MACE-MPA-0 (machine-learned potential) predicts that V2Cr3Ru (R-3m) has a bulk modulus of 189 GPa.
PBEsol predicts that Cs2GeCl3Br (I4mm) has a CBM effective mass of 0.24 m_0.
HSE06 predicts that HgYCsSe3 (Cmcm) (+0.75% [010] uniaxial strain) has a cell volume per atom of 32.3 Å³ per atom. When unstrained HgYCsSe3 (Cmcm) is measured, the volume is 30.65 Å³/atom (153 K, diffraction).
PBEsol predicts that Al3ZnCo4 (P4/mmm) (at the lattice parameters of Co4ZnGa3) has a calculated Eg of 0.00 eV.
HSE06 gives Zn3SeTe2 (C222) a CBM effective mass of 0.10 m_0.
LDA predicts that an atomically thin sheet of Sn4Se3Te (biaxially strained in plane by +2.25%) has a VBM depth below vacuum of 4.90 eV.
r2SCAN predicts that Ti2SiGe (Pmmm) (+4.5% shear strain between [001] and [100]) has an average distance from each atom to its closest neighbor of 2.622 Å, a min. Si–1NN distance of 2.622 Å and a longest Si–X distance (X = first-shell neighbor) of 2.940 Å.
HSE06 gives CrIr2Ni9 (P4/mmm) (on the lattice of CrFe2Ni9) a net magnetic moment μ of 1.19 μB per atom.
r2SCAN gives Sr2In2S5 (Ima2) a cell volume per atom of 26.2 Å³ per atom.
r2SCAN gives NiAgI4 (C2) (strained +1.5% in shear between [010] and [100]) a maximum site-projected spin moment of 1.385 μ_B.
PBEsol gives AuAgCl6 (P312) a cell volume per atom of 22.7 Å³ per atom.
rev-vdW-DF2 gives MoW3S8 (Imm2) (ε_biax = -2% in the (010) plane) a hole effective mass mh* harmonically averaged over directions of 0.822 m_0, an E_strain of 13.84 meV per atom and a mean in-plane stress (negative in compression) of -6.202 GPa.